- P1 Pt3 Sr1 (space group P4/nmm): r²SCAN bulk modulus B$_{0}$ 142 GPa
- Ag1 Cr1 Hf1 S4 (space group Imma): r²SCAN conduction-band effective mass 0.60 m_0
- As2 Ca1 Hf1 (space group R$\bar{3}$m): r²SCAN first-neighbor distance r(Hf–As) 2.73 Å, first-neighbor distance r(Ca–As) 2.94 Å
- Y2CoCuC (space group P4/mmm): r²SCAN bare Drude plasma energy 3.14 eV, minimum unscreened plasma energy over polarizations 3.00 eV, position of the lowest plasmon resonance 13.53 eV, solar absorptance α$_{s}$ (opaque) 49 %, fraction of daylight transmitted by a 10-nm-thick film 31 %, spectral width of the indefinite-permittivity range 0.00 eV
- Mg1 Pt7 Si2 (space group I4/mmm): r²SCAN D(E$_{F}$) 0.44 per eV per atom
- Ga4 Ir2 La3 (space group C2/m): r²SCAN mean atomic volume 22.6 Å^3/atom
- Cl6 K1 Pa1 Tl1 (space group P$\bar{3}$1c): r2SCAN+rVV10 saturation magnetisation μ_0M_s 0.038 T
- Ag3 Mg2 Pd4 (space group C2/m): r²SCAN Pd 4d PDOS per atom integrated over occupied states 9.6, palladium 4d band centre (filled states only, Fermi level at zero) -2.52 eV, Ag 4d PDOS per atom integrated over occupied states 9.9, silver 4d band centre (filled states only, Fermi level at zero) -4.87 eV
- Bi2 Ir1 Mn1 O8 (space group Cmmm), 193Ir Mössbauer spectrum: r²SCAN iridium isomer shift referenced to metallic iridium -0.26 mm/s
- Al3 Co1 Cu2 Hf1 Zr2 (space group Amm2): r²SCAN plasma energy ħω_p 2.70 eV, RMS Fermi velocity 2.57 ×10⁵ m/s, resistivity–mean free path product (ρλ) 18.9 ×10⁻¹⁶ Ω m², minimum unscreened plasma frequency 2.34 eV, maximum Drude plasma frequency 3.28 eV, ρλ product along the best axis 14.2 ×10⁻¹⁶ Ω m²
- Cr2 Fe3 Mn1 O24 P6 (space group P1): HSE computed smallest valence-to-conduction band separation at the same k-point 2.99 eV
- Mg1 Zn2 Zr6 (space group C2/m): r²SCAN bare Drude plasma energy 2.86 eV, minimum unscreened plasma energy over polarizations 2.62 eV, position of the lowest plasmon resonance 15.35 eV, Q$_{LSP}$ (−ε′/ε″) at 633 nm 0.02, solar absorptance α$_{s}$ (opaque) 39 %, fraction of daylight transmitted by a 10-nm-thick film 20 %
- Co3 Ir1 Sc2 (space group R$\bar{3}$m): r²SCAN smallest cobalt–cobalt separation d$_{min}$ 2.40 Å, first-neighbor distance r(Co–Ir) 2.59 Å, first-neighbor distance r(Sc–Ir) 2.84 Å
- P1 Sc4 Se1 Te2 (space group P2/m): r²SCAN Sc 3d PDOS at E$_{F}$ (states/eV/Sc atom) 0.85, P 3p PDOS at E$_{F}$ (states/eV/P atom) 0.035, Te 5s PDOS at E$_{F}$ (states/eV/Te atom) 0.004, Te 5p PDOS at E$_{F}$ (states/eV/Te atom) 0.080, Se 4p PDOS at E$_{F}$ (states/eV/Se atom) 0.038
- Ba3 Cu2 Ga4 (space group P$\bar{6}$m2): r²SCAN mean Bader atomic volume of barium 29.5 Å3, mean Bader atomic volume of copper 23.7 Å3, mean Bader atomic volume of gallium 27.7 Å3
- Cl5 Na1 Tl1 Y1 (space group C2/c): r2SCAN+rVV10 ΔE$_{f}$ -2.15 eV atom⁻¹
- CsCl-type YbRh: r²SCAN Yb 5d PDOS per atom integrated over occupied states 1.9, ytterbium 5d band centre (filled states only, Fermi level at zero) -2.45 eV, Yb 4f PDOS per atom integrated over occupied states 13.4, ytterbium 4f band centre (filled states only, Fermi level at zero) -1.16 eV, Rh 4d PDOS per atom integrated over occupied states 8.4, rhodium 4d band centre (filled states only, Fermi level at zero) -2.19 eV
- Mo1 Pt5 Zn4 (space group P4/mmm): r²SCAN real part of the dielectric constant at a wavelength of 633 nm -9.2, imaginary relative permittivity (2nk) at 633 nm 21
- As1 Ca1 Ni2 Si1 (space group I4mm): r²SCAN imaginary part of the interband dielectric function at 0.5 eV 54, imaginary part of the interband dielectric function at 0.75 eV 32, imaginary part of the interband dielectric function at 1 eV 18, imaginary part of the interband dielectric function at 1.25 eV 15, imaginary part of the interband dielectric function at 1.5 eV 12, imaginary part of the interband dielectric function at 2 eV 8.1
- Cu1 La4 Mn3 O12 (space group P$\bar{1}$): r2SCAN+U saturation magnetisation μ_0M_s 0.49 T, P(E$_{F}$) 100 %
- Cu2 Gd1 Ge2 (space group I4/mmm): r²SCAN Gd 5d PDOS at E$_{F}$ (states/eV/Gd atom) 0.36, Gd 4f PDOS at E$_{F}$ (states/eV/Gd atom) 0.044, Cu 3d PDOS at E$_{F}$ (states/eV/Cu atom) 0.084, Ge 4s PDOS at E$_{F}$ (states/eV/Ge atom) 0.018, Ge 4p PDOS at E$_{F}$ (states/eV/Ge atom) 0.23
- Th3P4-type La$_{3}$Te$_{4}$: r2SCAN+rVV10 bulk modulus B$_{0}$ 57 GPa; vs experimental value: bulk modulus 50 GPa (experimental value quoted in Table 1)
- Cd1 Cl6 Rb1 Y1 (space group P$\bar{3}$1c): HSE computed smallest valence-to-conduction band separation at the same k-point 5.72 eV, bandgap calculated with spin–orbit coupling (SOC) 5.70 eV
- ordered Ba$_{0.5}$Sr$_{0.5}$Ag$_{5}$ (space group Pmmm): r²SCAN volume-specific absorption cross-section σ$_{abs}$/V of a small sphere in H₂O (400–700 nm) 55 μm²/μm³, volume-specific absorption cross-section σ$_{abs}$/V of a small sphere in H₂O (700–1350 nm) 3.6 μm²/μm³